Simulation summary

With MVS, we obtain for O_F in AgF6Pt (space group R-3, rhombohedral) (1 in every 24 substituted) a mean density of states in a window of roughly ±0.4 eV centred on E_F of 0.642 states/eV per atom.
With r2SCAN, we obtain for the (10-11) surface of Co6Nb5Ta2 (space group R-3m, rhombohedral) (film 4.2 angstroms in thickness) a mean density of states in a window of roughly ±0.2 eV centred on E_F of 1.010 states/eV per atom, a spin polarization around the Fermi energy of -19.54 % and a maximum spin magnetic moment on a single atom of 1.423 μB.
With HSE03, we obtain for Sn substituting for Si in Mn2Ni3Si (space group P63/mmc) (1 in 6) a mean density of states in a window of roughly ±0.4 eV centred on E_F of 0.352 states/eV per atom, a spin polarization around the Fermi energy of -0.69 %, a total spin moment per cell of 56.66 μB and a maximum spin magnetic moment on a single atom of 4.253 μB.
Calculations on Cd_V in ordered VCl1.5Br1.5 (space group P-62m, hexagonal) (1 in every 6 substituted) with rev-vdW-DF2 yield a substitution energy of 1.38 eV.
With MGGAC, we obtain for the (010) surface of Ga2V2O7 (space group C2/m) (12.8 Å film) a maximum spin magnetic moment on a single atom of 1.058 μB.
Calculations on a 2D sheet of CoSSe (space group P3m1, trigonal) (2 monolayers) with r2SCAN yield a mean density of states in a window of roughly ±0.2 eV centred on E_F of 0.603 states/eV per atom.
Calculations on Sn_Ge in wurtz-stannite Ag2CdGeS4 (1 in every 4 substituted) with HSE06 yield a calculated largest E_g near the Fermi energy of 1.685 eV and a calculated occupied-unoccupied gap of 1.685 eV. When undoped Ag2CdGeS4 (Pna21) is measured, the band gap is 2.32 eV (UV/vis/NIR diffuse reflectance).
Calculations on Co3Cu4 (space group Imm2, orthorhombic) with r2SCAN+rVV10 yield a magnetic moment of 0.78 Bohr magnetons per atom.
Calculations on the (1 0 0) surface of InPd3Sn (space group C2/m, monoclinic) (film 19.4 angstroms in thickness) with r2SCAN yield a work function Φ of 4.25 eV.
Calculations on Zn_Al in AlFe2Ta (space group P4/mmm, tetragonal) (1 in every 8 substituted) with r2SCAN yield a cell length a of 4.113 Å, a lattice constant c of 2.994 Å, an average distance from the dopant site to its 8 nearest neighbors of 2.564 Å and a ΔV/V (per-atom volumes) of -0.158 %.
With LDA, we obtain for the (100) surface of AuAsTe (space group C2/m) (11.8 Å film) a work function Φ of 4.82 eV.
With SevenNet-0 (machine-learned potential), we obtain for Ag_Rh in GaRhTiV (space group F-43m, cubic) (1 in every 8 substituted) a substitution energy of 2.07 eV.